[HSE12s] layered LiMoO2 [R-3m], 2 GPa: calculated band gap = 0.00 eV
[HSE12] Al3GaO4 [P1], -2.4% uniaxial strain along [001]: calculated band gap = 3.77 eV
[HSEsol] LiAgAl2Te4 [I-4]: calculated band gap = 2.76 eV
[r²SCAN+D3(BJ)] ordered HgTe0.25Se0.75 [Pm]: calculated band gap = 0.31 eV
[DFT-HSE06] Ba3In2O6 [I4/mmm], +4.5% shear strain between [110] and [001]: calculated band gap = 2.15 eV [measured: unstrained Ba3In2O6 (tetragonal, I4/mmm): band gap 2.8 eV (powder)]
[evGW@r²SCAN] ScAsO4 [I4_1/a]: calculated band gap = 7.45 eV
[PBE0+SOC] ordered AgGaSe0.5S0.5Te [C2]: calculated band gap = 1.92 eV
[DFT-PBEsol] In6PSb5 [Pmm2]: calculated band gap = 0.00 eV
[HISS+SOC] CsMgAgS2 [Cmme], (010) biaxial strain, ε = +1.5%: calculated band gap = 3.86 eV
[DSH] antifluorite Na2Te: calculated band gap = 3.64 eV
[r²SCAN+rVV10] chalcopyrite CdGeAs2 (remark: doubtful: the gap is so narrow that the bands may be crossed or inverted): calculated band gap = 0.09 eV [measured: band gap 0.57 eV]
[DFT-HSE06] Cs3H2Br [P-3m1]: calculated band gap = 3.72 eV
[DFT (LDA)] RbLi2AsBr6 [R-3]: calculated band gap = 3.08 eV
[DFT-HSE06] ordered Ga0.5Al0.5N [R3m]: calculated band gap = 3.88 eV
[WC] Ti3MoIr2 [Cmmm]: calculated band gap = 0.00 eV
[DFT-HSE06] Y5InN6 [P2/m]: calculated band gap = 1.62 eV
[MS0] CdAl2SeTe3 [P1]: calculated band gap = 2.17 eV
[DFT-HSE06] Mn2P [I4/mcm]: calculated band gap = 0.00 eV [measured: Mn2P (P-62m): band gap 0 eV (a metal, no gap)]
[MS2] SrCoO6I [P312]: calculated band gap = 2.53 eV
[r²SCAN+SOC] CoIrGe2 [Pmn2_1], uniaxial strain ε = -1% along [010]: calculated band gap = 0.00 eV
[HSE06+D3(BJ)] ZrTi2Se6 [P-3m1], uniaxial strain ε = -2.4% along [1-100]: calculated band gap = 0.00 eV
[vdW-DF] AlGeSi6 [R3]: calculated band gap = 0.00 eV
[mBJ] GaHCl [I4/mmm]: calculated band gap = 3.73 eV
[DFT-HSE06] LaRhNiGa2 [I-4m2]: calculated band gap = 0.00 eV